DFT results

compound, symmetry, case, functional, remark, result, measured
(110)-oriented MgScNiCu surface, "F-43m, #216", d_slab = 4.4 Å, DFT-r2SCAN, -, average distance from each atom to its closest neighbor 2.469 Å; z_max − z_min of the slab's atomic positions 2.420 Å; minimum distance between any two atoms 2.392 Å, -
La2Pt3PdSn2, "P3m1, #156", "neutral La-site vacancy (8-fold site), supercell of 32 atoms", DFT-r2SCAN, -, mean outward relaxation of the nearest neighbours around the defect -0.030 Å; displacement d_max of the most displaced host atom 0.480 Å, -
Na2TiO3, C2/c, "(001) surface, 5.0 Å film", DFT-PBEsol, -, E_vac − E_VBM 4.68 eV, -
Zr2RuPt3Si4, "P-4m2, #115", "neutral Pt-site vacancy (5-fold site), 30 atoms per supercell, pure elements as reference", DFT-r2SCAN, -, formation energy E_f 3.37 eV, -
Ag4Al5, P-1, "Pd substituting for Ag (site 1 of 2), 1 in 16", DFT-r2SCAN, -, DOS near E_F (about ±0.4 eV) 0.307 states/eV per atom, -
NbVC, P3m1, "Ge substituting for C (next to 6 V), 1 in 12", rev-vdW-DF2, doubtful: it includes the strain energy of another functional's geometry, energy of substitution 3.78 eV, -
SrGe2IBr5, "Cm, #8", -, rev-vdW-DF2, -, excess enthalpy over a mechanical mixture of C2/m SrGe2Br6 and C2/m SrGe2I6 0.280 meV/atom, -
Fe5AlSi4, "P4/mmm, #123", -, DFT-PBEsol, -, V/N 10.4 Å3/atom, -
Co2AlSi, -, "slab cut parallel to the (110) plane, approximately 8 Å thick, indexed in the ordered unit cell, with Zn on the outermost Al sites", DFT-r2SCAN, doubtful, vacuum work function 4.97 eV, -
PrB4 (praseodymium tetraboride), "P4/mbm, #127", -, rMS-RPBEl, -, magnetization M 0.40 μB per atom, saturation moment per atom 0.42 μB (magnetization)
LuVO4 (lutetium orthovanadate), -, "slab cut parallel to the (001) plane, thickness t ≈ 8 Å (ordered-cell indices)", DFT-HSE06, -, computed minimum vertical band gap 3.997 eV, -
(101)-oriented VRu3Ge2 surface, "P4/mmm, #123", d_slab = 8.5 Å, DFT-HSE06, -, DOS near E_F (about ±0.2 eV) 0.390 states/eV per atom; spin polarization P close to the Fermi level 10.03 %; maximum spin magnetic moment on a single atom 0.789 μ_B, -
SnS2 (tin disulfide), "I-42d, #122", "Bi dopant on a Sn site, site fraction 1/10", DFT-r2SCAN, -, a-axis lattice constant 5.907 Å; lattice parameter c 10.04 Å; average distance from the dopant site to its 4 nearest neighbors 2.603 Å; relative change in mean atomic volume 1.430 %, -
HfAgZn, P-62m, "neutral Ag vacancy (next to 2 Ag, 3 Hf and 6 Zn), 27-atom cell, from the pure elements", r²SCAN+SOC, doubtful: it includes the strain energy of another functional's geometry, formation energy E_f 0.94 eV, -
Si2N2O, Cmc21, "Rh substituting for Si, 1 in 12", DFT-PBEsol, -, total spin moment per cell 1 μ_B; maximum spin magnetic moment on a single atom 0.505 μ_B, -
(11-20)-oriented RbLiHgF6 surface, "P312, #149", d_slab = 5.4 Å, DFT-HSE06, -, computed electronic band gap 1.59 eV, -
(110)-oriented MgZrNi2Bi2 surface, "I-42d, #122", d_slab = 6.6 Å, DFT-r2SCAN, -, average distance from each atom to its closest neighbor 2.604 Å; z_max − z_min of the slab's atomic positions 4.833 Å; minimum distance between any two atoms 2.472 Å, -
Ba7SrPb2Te10, "Amm2, #38", -, DFT-r2SCAN, -, heat of formation -1.77 eV atom⁻¹, -
K3BP2, "C2/c, #15", "Se dopant on a P site, site fraction 1/8", DFT-r2SCAN, doubtful: the cell isn't fully relaxed, total spin moment per cell 1 μ_B; maximum spin magnetic moment on a single atom 0.230 μ_B, -
Zn6SSe2Te3, "P3m1, #156", -, MACE-MPA-0 (machine-learned potential), -, heat of formation -0.58 eV atom⁻¹, -
TiMnPtAl, F-43m, "(110) surface, 4.2 Å film", DFT-PBEsol, doubtful, vacuum work function 4.42 eV, -
Au3In2Bi2, "C2/m, #12", -, DFT-HSE06, -, computed electronic band gap 0.00 eV, -
TaGaOCl4, C2, "sheet, 2 layers", DFT-HSE06, -, computed electronic band gap 2.72 eV, -
(11-20)-oriented CoAuIn3 surface, "P3m1, #156", d_slab = 9.0 Å, PET-OMat-S (machine-learned potential), -, surface energy 0.64 J/m², -
(100)-oriented SrNiGe3 surface, "I4mm, #107", d_slab = 4.3 Å, r²SCAN+rVV10, -, vacuum work function 3.89 eV, -
wurtzite gallium phosphide, -, -, DFT-HSE06, -, a-axis lattice constant 3.853 Å; lattice parameter c 6.347 Å, "GaP (P63mc): a = 3.842, c = 6.335 Å (nanostructure, synchrotron X-ray diffraction)"
Bi2SSe2, -, two-dimensional crystal, HISS, doubtful, electron affinity (EA) 5.33 eV, -
(0001)-oriented YbHg3 surface, "P63/mmc, #194", d_slab = 9.9 Å, DFT-PBEsol, -, surface energy 0.67 J/m², -
ScNiCu, I4mm, "(110) surface, 9.0 Å film", DFT-HSE06, doubtful: it includes the strain energy of another functional's geometry, surface energy 1.29 J/m², -
Ti4GaC2, "Cmcm, #63", "neutral Ga-site vacancy, 42 atoms per supercell, pure elements as reference", DFT-r2SCAN, -, formation energy E_f 2.68 eV, -
Ni5CuAl4, P4/mmm, "(110) surface, 4.1 Å film", MACE-MPA-0 (machine-learned potential), -, surface energy 1.65 J/m², -
Mg3N2 (magnesium nitride), "R-3c, #167", "(11-20) face, d_slab = 8.1 Å", SevenNet-0 (machine-learned potential), -, surface energy 1.30 J/m², -